compound & symmetry & system & observed & functional & remark & result \\
\hline
tetragonal Fe₂Au₃Ni₃ & P4̄m2 & - & - & MACE-MPA-0 (machine-learned potential) & without LO-TO splitting & ω_max(Γ) 214 cm-1 \\
portlandite (CaH₂O₂) & - & -1.5% biaxial strain in the (0001) plane & - & PBE+D3(BJ) & - & directionally averaged hole effective mass (harmonic mean) 1.239 m0; elastic strain energy 2.416 meV atom⁻¹; direction-averaged in-plane stress σip (positive for tension) -2.072 GPa \\
CsCl-type SiRu & Pm3̄m & - & - & DFT (PBEsol) & doubtful & electronic density of states near the Fermi level (within about 0.2 eV) 0.113 states/eV per atom \\
SnSSe & P3m1 & +1.2% uniaxial strain along [1-100] & - & PET-MAD-S 1.6+D3(BJ) (machine-learned potential) & - & elastic strain energy 1.126 meV atom⁻¹; σ_uniaxial (tensile > 0) 1.196 GPa \\
orthorhombic CuInAsCl & I2₁2₁2₁ & - & - & DFT (PBEsol) & - & E_f -0.23 eV per atom \\
trigonal CaCd₂P₂ & P3̄m1 & - & volume 22.28 Å³/atom (diffraction) & DFT (PBE) & - & V/N 22.8 Å3/atom \\
hexagonal CaInAs & P6₃/mmc & - & - & DFT (PBE) & doubtful & electronic density of states near the Fermi level (within about 0.2 eV) 0.491 states/eV per atom \\
Ni3CuIn2 & P-6m2 & at 3 GPa & - & DFT (PBEsol) & - & V/N 13.5 Å3/atom \\
monoclinic ordered Hf₁.₅Zr₁.₅CN & Pm & +1.6% biaxial strain in the (010) plane, other dimensions held & - & DFT (LDA) & - & average nearest-neighbour interatomic distance 2.243 angstrom; shortest N–X distance (X in the first shell) 2.210 angstrom; first-shell N bond distance (max.) 2.343 angstrom \\
rhombohedral Li₂TaOsO₆ & R3 & -2.4% biaxial strain in the (0001) plane & - & DFT (LDA) & - & electronic density of states near the Fermi level (within about 0.2 eV) 0.523 states/eV per atom; spin polarization P close to the Fermi level 28.99 %; largest on-site spin moment 1.013 μ_B \\
tetragonal ordered MgZr₀.₅Ti₀.₅O₃ & P4/mmm & - & - & SevenNet-l3i5 (machine-learned potential) & - & E_f -2.43 eV per atom \\
monoclinic ordered AlTa₀.₅Nb₀.₅O₄ & Cm & - & - & DFT (LDA) & - & calculated Eg (direct) 3.780 eV \\
monoclinic ordered GeS₀.₅Se₀.₂₅Te₀.₂₅ & Pm & - & - & rev-vdW-DF2 & - & E_f -0.23 eV per atom \\
SnSi5 & P3m1 & +1% biaxial strain in the (0001) plane & - & DFT (PBE) & - & lowest zone-center optical phonon frequency (negative if imaginary) 67.47 cm-1 \\
rhombohedral LuSnPBr & R3m & +0.75% uniaxial strain along [0001] & - & rVV10 & - & V/N 28.2 Å3/atom \\
monoclinic Li₅Fe₂Mn₅O₁₂ & C2 & - & - & PBE+U & - & E_f -2.04 eV per atom \\
orthorhombic K₂AuAs & Cmcm & - & - & DFT (PBEsol) & doubtful & average ε∞ 7.618; mean long-wavelength refractive index 2.760 \\
CoAgCu3 & Imm2 & - & - & MACE-MPA-0 (machine-learned potential) & - & bulk modulus B0 127 GPa \\
half-Heusler NiMnSb & - & at 15 GPa & NiMnSb (C1b, F-43m) at ambient pressure: saturation moment per atom 1.28 μB & DFT (PBE) & - & total magnetic moment per atom 1.32 μ_B/atom \\
tetragonal ordered KBr₀.₅I₀.₅ & P4/mmm & - & - & PET-MAD-S 1.6 (machine-learned potential) & - & V/N 35.7 Å3/atom \\
trigonal lanthanum scandate & P3m1 & - & LaScO3 (Pnma): band gap 6.0 eV (onset of optical conductivity) & hybrid DFT (HSE06) & - & calculated bandgap energy 5.13 eV \\
kesterite Cu2ZnSnSe4 & I-4 & -0.75% biaxial strain in the (001) plane & unstrained Cu2ZnSnSe4 (kesterite, I-4): band gap 1.0 eV (approximate value) & LAK & - & calculated Eg (direct) 0.399 eV \\
tetragonal SnCdTe₂ & P4/mmm & - & - & PET-OMAD-S (machine-learned potential) & - & lowest zone-center optical phonon frequency (negative if imaginary) 28.51 cm-1 \\
monoclinic ordered Ba₀.₅Ca₀.₅TiO₃ & Cm & on the lattice of BaSrTi2O6 & - & DFT (PBE) & - & calculated Eg (direct) 2.811 eV \\